crystal & space group & experimental value & method & remark & magnetic moment [μB per atom] \\
\hline
1T-CrTe2 & P-3m1 & saturation moment per atom 0.5667 μB & SCAN & - & 0.8 \\
hexagonal MnPtGa & - & saturation moment per atom 1.1 μB (single crystal, 2 K, SQUID-VSM magnetometry) & B3LYP & - & 1.4 \\
Heusler Co₂FeGe & - & saturation moment per atom 1.525 μB (polycrystal, magnetometry) & OFR2 & - & 1.5 \\
orthorhombic VOCl & Pmmn & - & RPBE & it relaxed far from the starting structure & 0.7 \\
Heusler Ni₂HfAl & - & - & r2SCANh & - & 0.0 \\
MnPSe3 & R-3 & - & HSE06+D3 & D3 may have made this false; in its own antiferromagnetic order & 0.0 \\
L12 FePd3 & Pm-3m & saturation moment per atom 1.09 μB (Cu3Au type, 0 K, ordered state) & optB86b-vdW & - & 1.1 \\
K2EuSiSe5 & P21/c & - & BEEF-vdW & - & 0.8 \\
cubic Ni₂SiO₄ & Fd-3m & - & vdW-DF-cx & in its own antiferromagnetic order & 0.0 \\
orthorhombic CsGdZnTe₃ & Cmcm & - & r²SCAN & in its own antiferromagnetic order & 0.0 \\
Sr2CuO2Cl2 & I4/mmm & - & HSE06+D3 & in its own antiferromagnetic order & 0.0 \\
rhombohedral CrBr₃ & - & saturation moment per atom 0.7125 μB (single crystal, 2 K, magnetometry) & MS2 & - & 0.8 \\